First-principles data

Formula & Space group & Case & Method & Remark & Result & observed \\
\hline
Ba4TeSe3 & Pm-3m, No. 221 & - & MACE-MPA-0 (machine-learned potential) & - & lowest optical phonon at the zone centre (negative if imaginary) 45.40 cm⁻¹ & - \\
cadmium selenide (CdSe) & P3_121, No. 152 & using the HgSe cell parameters & PBEsol & - & mean distance to the nearest neighbour 2.649 Å; mean distance from the Cd site to its 2 nearest neighbours 2.649 Å & - \\
In2TeSe & Cm, No. 8 & (001) plane strained biaxially by -2.4% & PBE+D3(BJ) & - & lattice constant a 21.16 Å; lattice constant b 4.084 Å; lattice constant c 9.002 Å; density 5.767 g/cm³; mean distance to the nearest neighbour 2.709 Å; shortest distance from In to its first shell of neighbours 2.651 Å & - \\
α-tin & Fd-3m, No. 227 & - & MACE-MPA-0 (machine-learned potential) & - & volume 35.8 Å³/atom & volume 34.19 Å³/atom (diffraction) \\
indium antimonide (InSb) & Cmcm, No. 63 & - & MS2 & doubtful: it includes the strain energy of another functional's geometry & energy relative to the rocksalt structure -10.39 meV/atom & - \\
lithium hexafluoromanganate(IV) (Li2MnF6) & P-31c, No. 163 & uniaxial ε_[0001] = +4.5%, ε⊥ = 0 & PBE & - & mean distance to the nearest neighbour 1.899 Å; shortest distance from Mn to its first shell of neighbours 1.838 Å; longest distance from Mn to its first shell of neighbours 1.838 Å & - \\
ZrNbW2N4 & Pmm2, No. 25 & (001) plane strained biaxially by -1% & r²SCAN & - & density of states within about 0.2 eV of the Fermi level 0.235 states/eV per atom; mean in-plane stress, positive in tension -6.922 GPa & - \\
NbV3C4 & Pm-3m & - & r²SCAN & - & density of states at the Fermi level 0.536 states/eV per atom; shear modulus (Hill average) 222.4 GPa; Young's modulus (Hill average) 539.2 GPa; elastic constant C11 659.9 GPa; elastic constant C12 138.7 GPa; elastic constant C44 200.0 GPa & - \\
Mg4SeTe3 & P3m1, No. 156 & +1% equibiaxial strain in (0001), other strain components zero & TASK & - & calculated band gap 4.25 eV & - \\
anatase-type zirconia & I4_1/amd, No. 141 & (110) plane strained biaxially by -3% & PBEsol & - & lowest optical phonon at the zone centre (negative if imaginary) 89.80 cm⁻¹; mean electronic relative permittivity 4.504; long-wavelength refractive index (mean over directions) 2.122 & unstrained ZrO2 (cubic, Fm-3m): refractive index 2.15 (single crystal, at 589 nm); unstrained ZrO2 (phase not stated): electronic permittivity 4.8 (refractive index squared) \\
Ca2ZrTiO6 & I4/m & - & PBEsol & doubtful & hole mass (harmonic mean over directions) 0.727 m_e & - \\
SbGaN2 & P3m1 & - & PBE & - & density 5.358 g/cm³; mean distance to the nearest neighbour 2.033 Å; lattice constant a 3.264 Å; lattice constant c 7.372 Å; mean distance from the Sb site to its 4 nearest neighbours 2.441 Å & - \\
Pb3SnTi2O9 & P4mm & - & PBEsol & - & lattice constant a 3.943 Å; lattice constant c 12.43 Å; density 8.421 g/cm³; mean distance to the nearest neighbour 2.049 Å; shortest distance from O to its first shell of neighbours 1.791 Å; longest distance from O to its first shell of neighbours 2.219 Å & - \\
CuSe & P4/nmm & +1.6% uniaxial strain along [110] & r²SCAN+rVV10 & - & lowest optical phonon at the zone centre (negative if imaginary) 101.7 cm⁻¹ & - \\
In2PAs & Pca2_1, No. 29 & - & PBE & - & lattice constant a 7.421 Å; lattice constant b 7.430 Å; lattice constant c 7.409 Å; density 5.455 g/cm³; mean distance to the nearest neighbour 2.597 Å; shortest distance from In to another atom 2.561 Å & - \\
Mg2TiB6 & Cmmm, No. 65 & - & PET-OMat-S (machine-learned potential) & - & volume 9.2 Å³/atom & - \\